Computed values

| Compound | Space group | Case | Theory | Remark | Result | experimental value |
|---|---|---|---|---|---|---|
| TaWS2Se2 | P3m1 | (0001) biaxial strain, ε = +1.5% | rVV10 | - | E_strained − E_unstrained 6.283 meV atom⁻¹; avg. in-plane stress (+ = tension) 3.192 GPa | - |
| InGaAl2N4 | P-42m | applied [110]–[001] shear of +2.25% | PBEsol | - | average nearest-neighbor distance ⟨dNN⟩ 1.939 Å; smallest first-neighbour distance of aluminum 1.906 Å; distance from Al to its farthest first-shell neighbor 1.920 Å | - |
| HfZrN2 | P3m1 | at p = 6 GPa | PBEsol | - | (V − V0)/V0 -2.065 % | - |
| Co | Fm-3m | - | WC | - | K0 246 GPa | bulk modulus 187 GPa (fcc) |
| CdGeAs2 | Amm2 | (001) biaxial strain, ε = +1% | SevenNet-0 (machine-learned potential) | - | E_strained − E_unstrained 0.421 meV atom⁻¹; avg. in-plane stress (+ = tension) 0.256 GPa | - |
| SnSe | Cmcm | [100] axis strained uniaxially by -0.5% | rVV10 | - | cell parameter a 4.302 Å; cell length b 11.99 Å; lattice parameter c 4.361 Å; density ρ 5.835 g cm⁻³; average nearest-neighbor distance ⟨dNN⟩ 2.768 Å; smallest first-neighbour distance of selenium 2.768 Å | unstrained SnSe (Pnma): density 6.18 g/cm³ (theoretical (fully dense) density) |
| HgBr2 | - | nanosheet | r2SCAN | - | VBM depth below vacuum 7.32 eV | - |
| InAl2Sb3 | P3m1 | at p = 1.5 GPa | r2SCAN | - | average volume per atom 30.5 Å³ per atom | - |
| PbNbO3 | Pm-3m | on the lattice of CaNbO3 | LDA | - | DOS within ~0.2 eV of EF 0.360 states/eV per atom | - |
| EuGa2S2Se2 | Pm | - | PET-OMat-S (machine-learned potential) | - | Voigt–Reuss–Hill shear modulus 19.23 GPa; E_VRH 47.96 GPa | - |
| SiGe | P3m1 | - | Tersoff (force field) | - | average volume per atom 21.3 Å³ per atom | - |
| defect chalcopyrite ZnGa2Se4 | - | - | PET-OMAD-S (machine-learned potential) | - | average volume per atom 23.5 Å³ per atom | - |
| YSc2N3 | Cmcm | -2.25% uniaxial strain along [010] | PBE | without LO-TO splitting | maximum zone-center phonon frequency (no LO-TO splitting) 603 cm^-1 | - |
| TlPbBr3 | Pm-3m | - | revPBE+D3(BJ) | - | hole effective mass (harmonic mean over directions) 0.124 m0; Voigt–Reuss–Hill shear modulus 8.68 GPa; E_VRH 23.12 GPa; C11 57.89 GPa; C12 5.47 GPa | - |
| SiGe5P8 | Pm | - | r2SCAN | - | smallest first-neighbour distance of germanium 2.291 Å; distance from Ge to its farthest first-shell neighbor 2.366 Å | - |
| TaSnS3Se | - | sheet, +1% biaxial strain in its plane | r2SCAN | - | DOS within ~0.2 eV of EF 0.355 states/eV per atom; E_strained − E_unstrained 1.538 meV atom⁻¹; avg. in-plane σ2D (tension > 0) 0.709 N/m | - |
| InAs | - | (111) biaxial strain, ε = +2.4% | r²SCAN+D3(BJ) | - | average volume per atom 29.0 Å³ per atom | unstrained InAs (F-43m): volume 27.79 Å³/atom (diffraction) |
| Al2AsSb | P-4m2 | (001) biaxial strain, ε = -1% | MACE-MPA-0 (machine-learned potential) | without LO-TO splitting | maximum zone-center phonon frequency (no LO-TO splitting) 315 cm^-1 | - |
| Zr2NbVSi4 | Pmmm | - | PBE | - | density ρ 5.585 g cm⁻³; average nearest-neighbor distance ⟨dNN⟩ 2.647 Å; cell parameter a 3.689 Å; cell length b 4.609 Å; lattice parameter c 7.671 Å; average Zr-site bond length (12 nearest neighbors) 2.870 Å | - |
| Mo6AlSn | Pm-3 | - | LDA | - | formation energy -0.12 eV atom⁻¹ | - |
| 4H-SiC | P63mc | started as P63mc (form 2) | MEAM (force field) | - | ΔE relative to P3m1 2.19 meV atom⁻¹ | - |
| Ga2PAs | P3m1 | applied [11-20]–[1-100] shear of +1.5% | GFN1-xTB (tight binding) | - | frequency of the lowest Γ-point optical mode (negative values denote imaginary frequencies) 58.85 cm^-1 | - |
| NbTa | Pm-3m | - | PBEsol | - | density ρ 12.94 g cm⁻³; average nearest-neighbor distance ⟨dNN⟩ 2.837 Å; cell parameter a 3.275 Å; average Ta-site bond length (8 nearest neighbors) 2.837 Å | - |
| SnGeTi2O8 | P3 | at p = 6 GPa | r2SCAN | - | (V − V0)/V0 -20.65 % | - |